{"compound": "intermetallic PdPt2Ni2", "space_group": "Imm2", "system": "at the lattice parameters of CoPt2Ni2", "method": "r2SCAN+rVV10", "net magnetic moment [μB/atom]": 0.55}
{"compound": "tin", "space_group": "Pm-3m", "method": "r2SCAN meta-GGA", "density [g/cm³]": 6.899, "mean distance to the nearest neighbour [Å]": 3.057, "lattice constant a [Å]": 3.057, "mean distance from the Sn site to its 6 nearest neighbours [Å]": 3.057, "experiment": "Sn (β (white), I41/amd): density 7.31 g/cm³ (293 K)"}
{"compound": "thallium copper selenide TlCu4Se3", "space_group": "P4/mmm", "system": "[001] axis strained uniaxially by -3%", "method": "DFT-LDA", "volume [Å³/atom]": 18.1}
{"compound": "beta-silicon carbide", "system": "(001) in-plane biaxial strain of -2%", "method": "non-SCC DFTB (tight binding)", "volume [Å³/atom]": 10.2, "experiment": "unstrained SiC (F-43m): volume 10.35 Å³/atom (diffraction)"}
{"compound": "cubic perovskite yttrium orthoaluminate", "system": "P = 2 GPa", "method": "WC", "enthalpy relative to the R-3c structure [meV/atom]": 103.4}
{"compound": "Ni2GeSi", "space_group": "Pmn2_1", "system": "(001) in-plane biaxial strain of -1.5%", "method": "DFT (PBE)", "lattice constant a [Å]": 3.344, "lattice constant b [Å]": 5.261, "lattice constant c [Å]": 5.832, "density [g/cm³]": 7.061, "mean distance to the nearest neighbour [Å]": 2.315, "shortest distance from Ge to its first shell of neighbours [Å]": 2.355}
{"compound": "Cs2VPbBr6", "space_group": "Fm-3m", "method": "LAK", "largest spin moment on one atom [μB]": 2.640}
{"compound": "SiO2", "space_group": "Ima2", "system": "-1.2% biaxial strain in the (001) plane", "method": "DFT (PBEsol)", "calculated band gap [eV]": 5.70, "experiment": "unstrained SiO2 (phase not stated): band gap 9.0 eV (300 K)"}
{"compound": "Cd2HgTe3", "space_group": "C2221", "method": "r2SCAN+rVV10", "remark": "doubtful: it includes the strain energy of another functional's geometry", "formation energy [eV/atom]": -0.38}
{"compound": "InGaAl2O6", "space_group": "Cm", "system": "-3% biaxial strain in the (010) plane", "method": "r2SCAN meta-GGA", "calculated band gap [eV]": 3.92}
{"compound": "TaSi3C4", "space_group": "Pm", "method": "rev-vdW-DF2", "volume [Å³/atom]": 15.3}
{"compound": "rutile MgF2", "space_group": "P42/mnm", "system": "started as rutile", "method": "DFT (PBE)", "lattice constant a [Å]": 4.696, "lattice constant c [Å]": 3.091, "density [g/cm³]": 3.035, "mean distance to the nearest neighbour [Å]": 2.016, "shortest distance from Mg to another atom [Å]": 2.016, "experiment": "a = 4.621 Å (tetragonal), density 3.17 g/cm³ (ceramic, hot-pressed)"}
{"compound": "NaAlTe2", "space_group": "I4/mcm", "system": "+3% uniaxial strain along [100]", "method": "DFT (PBEsol)", "volume [Å³/atom]": 28.0}
{"compound": "TiSi", "space_group": "Cmmm", "method": "DFT (PBEsol)", "density of states within about 0.2 eV of the Fermi level [states/eV per atom]": 0.568}
{"compound": "zinc-blende ScN", "space_group": "F-43m", "method": "WC", "bulk modulus [GPa]": 149, "experiment": "ScN (Fm-3m): bulk modulus 221 GPa (powder, synchrotron XRD in a diamond anvil cell to 53.9 GPa)"}
{"compound": "molybdenum nitride Mo3N2", "space_group": "R3m", "method": "DFT (PBEsol)", "calculated band gap [eV]": 0.00}
{"compound": "YAl4N5", "space_group": "Immm", "method": "DFT (PBE)", "volume [Å³/atom]": 9.9}
{"compound": "scandium titanium oxide Sc2Ti2O7", "space_group": "C2/m", "system": "(010) in-plane biaxial strain of +0.75%", "method": "r2SCAN meta-GGA", "lattice constant a [Å]": 6.422, "lattice constant b [Å]": 8.841, "lattice constant c [Å]": 5.221, "density [g/cm³]": 3.390, "mean distance to the nearest neighbour [Å]": 1.879, "shortest distance from Sc to its first shell of neighbours [Å]": 2.058}
{"compound": "SiGe", "space_group": "P-3m1", "method": "HSE06 hybrid DFT", "calculated band gap [eV]": 0.80, "experiment": "Si0.5Ge0.5 (alloy, amorphous): optical gap 1.43 eV (film, hydrogenated a-Si,Ge:H, about 50 at.% Ge, magnetron sputtered, Tauc plot)"}
{"compound": "intermetallic CuIn3", "space_group": "P6_3/mmc", "method": "r2SCAN meta-GGA", "remark": "doubtful: it includes the strain energy of another functional's geometry", "formation energy [eV/atom]": 0.16}
{"compound": "In4SeS3", "space_group": "P3m1", "method": "DFT (PBEsol)", "calculated smallest direct gap [eV]": 0.604}
{"compound": "HZO", "space_group": "P-4m2", "method": "LDA (VWN)", "calculated band gap [eV]": 4.15}
{"compound": "intermetallic AuAg3Sn4", "space_group": "P2/m", "method": "LAK", "density of states within about 0.2 eV of the Fermi level [states/eV per atom]": 0.331}
{"compound": "scandium aluminum nitride ScAlN2", "space_group": "C2/m", "system": "[001] axis strained uniaxially by -3%", "method": "DFT (PBEsol)", "lattice constant a [Å]": 10.08, "lattice constant b [Å]": 3.046, "lattice constant c [Å]": 5.101, "density [g/cm³]": 4.301, "mean distance to the nearest neighbour [Å]": 2.074, "shortest distance from N to its first shell of neighbours [Å]": 2.049}